Computed values

In the lab, PbSe (Fm-3m) shows a formation enthalpy of -103 kJ/mol (cubic). According to SevenNet-l3i5 (machine-learned potential), rock-salt PbSe has a formation enthalpy of -0.57 eV atom⁻¹. At the DFT-r2SCAN level, monoclinic GeSn2SiO8 (P2/m) shows a formation enthalpy of -2.01 eV atom⁻¹. As measured, HfO2 (P21/c) has a formation enthalpy of -1145 kJ/mol (298 K, Barin thermochemical tables). At the DFT-PBEsol level, tetragonal HfO2 (P4_2/nmc) shows a formation enthalpy of -3.64 eV atom⁻¹. At the r2SCAN+D4 level, trigonal Cd3S2Se (P-3m1) (remark: doubtful: it includes the strain energy of another functional's geometry) shows a formation enthalpy of -0.75 eV atom⁻¹.